L12 Fe3Ga (Pm-3m): theory against experiment

### Volume
| source | value | notes |
|---|---|---|
| DFT-HSE06 | 12.71 Å³/atom | calculated |
| DFT (LDA) | 11.2 Å³/atom | calculated |
| HSE03 | 12.77 Å³/atom | calculated |
| HISS | 12.84 Å³/atom | calculated |
| MACE-MPA-0 (machine-learned potential) | 12.26 Å³/atom | calculated |
| optPBE-vdW | 12.27 Å³/atom | calculated |
| SevenNet-l3i5 (machine-learned potential) | 12.19 Å³/atom | calculated |
| DFT-PBE | 12.22 Å³/atom | calculated |
| DFT-r2SCAN | 12.07 Å³/atom | calculated |
| DFT-PBEsol | 11.66 Å³/atom | calculated |
| WC | 11.84 Å³/atom | calculated |
| rMS-RPBEl | 12 Å³/atom | calculated |
| LAK | 12.95 Å³/atom | calculated |
| MS-B86bl | 11.95 Å³/atom | calculated |
| measured | 12.67 Å³/atom | diffraction |
| measured | 12.45 Å³/atom | diffraction |

### Lattice constant a
| source | value | notes |
|---|---|---|
| DFT-PBE | 3.656 Å | calculated |
| DFT-PBEsol | 3.599 Å | calculated |
| DFT-r2SCAN | 3.641 Å | calculated |
| measured | 3.679 Å | diffraction |
| measured | 3.701 Å | diffraction |